crystal	space group	experiment	method	remark	top zone-centre optical mode [cm-1]
PtGeSe3	C2/m	-	r²SCAN+rVV10	without LO-TO splitting	310
ZnAuF6	P21/c	-	r2SCAN	without LO-TO splitting	574
Eu2H3Cl	P-3m1	-	r2SCAN	without LO-TO splitting	1073
β-MgPd3	Pm-3m	-	r2SCAN	without LO-TO splitting	252
YPd3S4	Pm-3n	-	r2SCAN	without LO-TO splitting	371
LaYO2(O2)	Cm	-	r2SCAN	without LO-TO splitting	853
AgScP2O7	P21/c	-	r2SCAN	without LO-TO splitting	1245
Ca3Lu4O9	R3	-	r2SCAN	without LO-TO splitting	670
SrCrTeO6	P-31c	-	r2SCAN	without LO-TO splitting	723
Bi2MnF8	C2/m	-	r²SCAN+U	has imaginary modes; without LO-TO splitting	429
kröhnkite-type Na2Mn(SO4)2·2H2O	-	-	r²SCAN+U	without LO-TO splitting	3401
PbTiO3	R-3	PbTiO3 (tetragonal perovskite, P4mm): highest zone-centre phonon 626.8 cm⁻¹ (ceramic, 300 K, unpolarised Raman)	r²SCAN+rVV10	without LO-TO splitting	696
SrIrO4	C2/c	-	PBEsol+U	without LO-TO splitting	755
NaNb3O8	Pmmn	-	r2SCAN	without LO-TO splitting	992
Ga4SnSb2Te	I-42m	-	r²SCAN+rVV10	without LO-TO splitting	241
Ba3Cu2O5	Immm	-	r2SCAN	without LO-TO splitting	491
BaCa2ZnS4	Cmcm	-	r2SCAN	has imaginary modes; without LO-TO splitting	363
Ba2RhTeO6	R-3m	-	r2SCAN	without LO-TO splitting	663
Sr2InO3F	P4/nmm	-	r2SCAN	has imaginary modes; without LO-TO splitting	656
azurite (Cu3(CO3)2(OH)2)	-	-	r2SCAN	without LO-TO splitting	3600
La4FeOS6	P63mc	-	r2SCAN	has imaginary modes; without LO-TO splitting	378
Cu3VO6	Cmc21	-	r2SCAN	without LO-TO splitting	940
ZnH2Cl2	P42/mmc	-	r²SCAN+rVV10	At 298 K the displacement of H is too large for harmonic theory to hold; without LO-TO splitting	4394
CaCuO2	Cmmm	CaCuO2 (infinite-layer, P4/mmm): highest zone-centre phonon 573 cm⁻¹ (film, 300 K, infrared reflectivity)	r2SCAN	without LO-TO splitting	580
Ca4RhO6	R-3c	-	r2SCAN	without LO-TO splitting	617
Ce2N2Se	P-3m1	-	r2SCAN	without LO-TO splitting	468
LiSrSb	Pnma	-	r²SCAN+rVV10	without LO-TO splitting	338
SrLaVO4	I4mm	-	r²SCAN+U	without LO-TO splitting	632
Ge3Te2Se	P3m1	-	r²SCAN+rVV10	without LO-TO splitting	192
KCu4S3	P4/mmm	-	r2SCAN	without LO-TO splitting	291
ordered Sn0.5Ge0.5Se	Pmn21	-	r²SCAN+rVV10	without LO-TO splitting	221
Mn2SiS4 olivine	-	-	r2SCAN	without LO-TO splitting	546